First-principles data

formula, space group, case, functional, remark, result, experiment
FeN3O3Br, P63mc, at 2 GPa, HSE06+D3, -, unit-cell parameter a 7.027 Å; lattice parameter c 6.001 Å; crystal density 2.922 g/cm³; nearest-neighbor distance averaged over all atoms 1.361 Å; shortest Fe–neighbor distance in the first coordination shell 1.649 Å; longest center-to-vertex distance in the Fe coordination polyhedron 1.649 Å, -
SnSeO, P31, -1% biaxial strain in the (0001) plane, MACE-MPA-0+D3(BJ) (machine-learned potential), -, volume per atom 24.3 Å³/atom, -
CAl4Cl6O, R3m, at 2 GPa, PET-MAD-S 1.6+D3(BJ) (machine-learned potential), -, volume per atom 23.3 Å³/atom, -
MgCdCoAs2O8, P1, -, GGA-PBEsol, -, largest local magnetic moment (spin contribution) 2.571 μ_B, -
cubic perovskite SrTaO3, Pm-3m, +1.5% biaxial strain in the (110) plane, AM05, -, volume per atom 13.2 Å³/atom, -
SrRu2Ga2, I4/mmm, -, MACE-MPA-0 (machine-learned potential), without LO-TO splitting, top zone-centre optical mode 213 cm-1, -
BaSr4SnS6, C2/m, -, r²SCAN, -, formation energy -2.09 eV/atom, -
PdCuAu6, I4/mmm, -, PET-OMat-S (machine-learned potential), -, elastic stiffness constant C44 28.54 GPa; Poisson's ratio (Voigt–Reuss–Hill average) 0.439; polycrystalline longitudinal sound velocity 3.123 km s⁻¹; isotropic aggregate V_S 1.033 km s⁻¹; Debye characteristic temperature from elastic data 136.5 K, -
lead(II) metavanadate, P-31m, -, TM, -, formation energy -2.11 eV/atom, PbV2O6 (Pnma): formation enthalpy -1842 kJ/mol (room-temperature solution calorimetry)
ScSeF, P63mc, -, HSE, -, formation energy -2.75 eV/atom, -
ScMnCl5, C2/c, spins 90° spiral, HSEsol, -, total magnetic moment per atom 0.00 μB/atom, -
oxygen, Cmcm, -, r2SCAN+D3(BJ), -, volume per atom 11.3 Å³/atom, -
ordered VTa0.5Nb0.5O4, Cmm2, spins ferromagnetic, r2SCAN+rVV10, -, largest local magnetic moment (spin contribution) 1.809 μ_B, -
Cd2InSbO6, R3, +2.25% uniaxial strain along [0001], HSE, doubtful: two programs disagree under PBEsol, hole conductivity effective mass (directional harmonic mean) 2.120 m_0, -
bismuth disulfide, C2/m, -0.8% uniaxial strain along [001], r2SCAN+D3(BJ), -, unit-cell parameter a 15.80 Å; lattice parameter b 4.024 Å; lattice parameter c 11.32 Å; crystal density 6.341 g/cm³; nearest-neighbor distance averaged over all atoms 2.432 Å; shortest Bi–neighbor distance in the first coordination shell 2.619 Å, -
Cr3FeCo4, I4/mmm, +1.5% biaxial strain in the (001) plane, GGA-PBEsol, doubtful, N(E) within ~0.4 eV of E_F 1.093 states/eV per atom; largest local magnetic moment (spin contribution) 1.970 μ_B; E_strain 4.895 meV/atom; mean in-plane normal stress in the tension-positive convention 5.263 GPa; near-E_F spin polarization -1.64 %, -
La3CoInS7, P63, no spin, GGA-PBEsol, -, unit-cell parameter a 9.944 Å; lattice parameter c 6.211 Å; crystal density 5.088 g/cm³; nearest-neighbor distance averaged over all atoms 2.508 Å, "La3CoInS7 (P63): a = 10.131, c = 6.276 Å (173 K, diffraction)"
SrInAlF6, P312, -, r²SCAN, -, theoretical E_g^dir 4.420 eV, -
C14H24Pb2, C2/m, -, r2SCAN+D3(BJ), -, effective mass of electrons 2.12 m_0, -
Ba2MnO4, I4/mmm, -, BEEF-vdW, -, largest local magnetic moment (spin contribution) 2.623 μ_B, -
Zr3TaC2, C2/m, -, GGA-PBEsol, -, N(E) within ~0.4 eV of E_F 0.566 states/eV per atom; Hill-averaged shear modulus G_H 67.47 GPa; Hill Young's modulus E_H 176.8 GPa; highest Gamma-point phonon wavenumber of the calculated cell 635.9 cm-1; Poisson's ratio (Voigt–Reuss–Hill average) 0.310; polycrystalline longitudinal sound velocity 5.416 km s⁻¹, -
CH3F, P21/c, -, rVV10, -, volume per atom 8.8 Å³/atom, -
ordered In0.5Sc0.5N, Pmc21, -, LDA, -, theoretical E_g^dir 2.140 eV, -
Ag5PdSn2, R3m, -, PET-OMat-S (machine-learned potential), -, elastic stiffness constant C11 122.7 GPa; elastic stiffness constant C12 69.73 GPa; elastic stiffness constant C13 54.70 GPa; elastic stiffness constant C33 135.4 GPa; elastic stiffness constant C44 12.94 GPa, -
LiNi3C, Pm-3m, -, MS-PBEl, -, formation energy 0.03 eV/atom, -
HfPdNi2Si4, Pm, +2.4% uniaxial strain along [001], GGA-PBEsol, -, volume per atom 13.6 Å³/atom, -
NbMoGa6, P4/mmm, -, GGA-PBEsol, -, elastic stiffness constant C13 79.70 GPa; elastic stiffness constant C33 255.8 GPa; elastic stiffness constant C44 75.42 GPa; largest local magnetic moment (spin contribution) 0.393 μ_B; Poisson's ratio (Voigt–Reuss–Hill average) 0.289; polycrystalline longitudinal sound velocity 5.297 km s⁻¹, -
YbCuIn5, P4/mmm, -, r²SCAN, -, formation energy -0.31 eV/atom, -
Sc4N2Te3, Pnma, -, HSE, -, theoretical band gap E_g 1.73 eV, -
CuPtNi2Al2, Amm2, -0.8% uniaxial strain along [001], PET-OMat-S (machine-learned potential), -, E_strain 0.313 meV/atom; longitudinal stress in uniaxial tension (+) or compression (−) -0.925 GPa, -
Zr3Te2, I4/mmm, "+3% biaxial strain in the (001) plane, other dimensions held", r2SCAN+D3(BJ), -, nearest-neighbor distance averaged over all atoms 2.983 Å; shortest Te–neighbor distance in the first coordination shell 2.979 Å; longest center-to-vertex distance in the Te coordination polyhedron 2.990 Å, -
scheelite-type barium tungsten oxide, -, +2% biaxial strain in the (100) plane, HSE, -, theoretical band gap E_g 6.31 eV, -